formula	space group	functional	volume [Å³/atom]	expt.
cubic ScRhSb	F-43m	r2SCAN	21	-
orthorhombic ScZrCo2Al	Imm2	r2SCAN	16	-
monoclinic ordered Rb1.5K0.5O	C2/m	r2SCAN+rVV10	24	-
monoclinic Li3CeY2Te6	C2/m	r2SCAN+rVV10	29	-
tetragonal CaPuV2O8	I-4m2	r2SCAN	14	-
triclinic C5H10N2O8Zn	P-1	r2SCAN+rVV10	9	volume 9.56 Å³/atom (293 K, diffraction)
SrPdZn	Pnma	r2SCAN	22	-
K2Th2PuTe6	C2/m	r2SCAN+rVV10	40	-
hexagonal AgCuSc2O4	P-6m2	r2SCAN	13	-
rhombohedral Na2AgSnCl6	R3	r2SCAN+rVV10	25	-
La2Ni3Sn5	Ibam	r2SCAN	22	-
monoclinic Pd5Cu2	C2/c	r2SCAN	14	-
orthorhombic MgGaO(BO3)	Pnma	r2SCAN	9	-
PuBr5Cl	Cm	r2SCAN+rVV10	34	-
monoclinic BaRuGe2	P21/m	r2SCAN	23	-
TiRhAu	Cmcm	r2SCAN	16	-